Calculated properties

According to vdW-DF-cx, Ba2SrPbTeS3 in Pm (remark: doubtful) has a hole mass (harmonic mean over directions) of 0.576 m_e.
At the HSE06 level, La2P in Pnnm shows a bulk modulus of 39 GPa.
According to PBEsol, MgTe in Fm-3m (biaxially strained by +1.5% in the (001) plane, cell otherwise fixed) has an energy relative to the unstrained cell of 3.809 meV/atom and a mean in-plane stress, positive in tension of 1.703 GPa.
According to PET-MAD-S 1.6 (machine-learned potential), SrZnF5 in C2/c has a volume of 15.7 Å³/atom.
At the PBEsol level, Ba3BrCl5 in Amm2 shows a lowest optical phonon at the zone centre (negative if imaginary) of 29.74 cm⁻¹, a mean electronic relative permittivity of 3.463 and a long-wavelength refractive index (mean over directions) of 1.861.
According to PBEsol, Ti2MoZn3 in P4/mmm has a density of states within about 0.2 eV of the Fermi level of 0.833 states/eV per atom, a Drude plasma energy (mean over directions) of 4.594 eV, a Drude plasma energy (in the basal plane) of 5.192 eV, a Drude plasma energy (along c) of 3.066 eV, a resistivity times mean free path, ρλ (mean over directions) of 9.301 10⁻¹⁶ Ω m² and a resistivity times mean free path, ρλ (in the basal plane) of 7.699 10⁻¹⁶ Ω m².
At the r2SCAN level, RbKLi2Se2 in P4mm (+1.5% biaxial strain in the (110) plane) shows a lowest optical phonon at the zone centre (negative if imaginary) of 72.94 cm⁻¹, a mean electronic relative permittivity of 3.711 and a long-wavelength refractive index (mean over directions) of 1.927.
According to PET-OMat-S (machine-learned potential), PdPtIn2 in Immm has a volume of 18.2 Å³/atom.
According to r2SCAN, delafossite PdCoO2 in R-3m (at 10 GPa) has a lattice constant a of 2.778 Å, a lattice constant c of 17.63 Å, a density of 8.344 g/cm³, a mean distance to the nearest neighbour of 1.897 Å, a shortest distance from O to its first shell of neighbours of 1.870 Å and a longest distance from O to its first shell of neighbours of 1.976 Å. Measurements on PdCoO2 (3R delafossite, R-3m) at ambient pressure find a = 2.83, c = 17.745 Å (powder X-ray diffraction).
According to r2SCAN, W3Fe5 in P4/mmm (at 1.5 GPa) (remark: without LO-TO splitting) has a top optical phonon of 313 cm-1.
At the r2SCAN+D3(BJ)-ATM level, CaZnVO4 in Imma shows a largest spin moment on one atom of 0.786 μB.
At the BLYP level, rock-salt InTe (-3% [111] uniaxial strain) shows a volume of 33.8 Å³/atom. As measured, unstrained InTe (Fm-3m) has a volume of 29.22 Å³/atom (diffraction).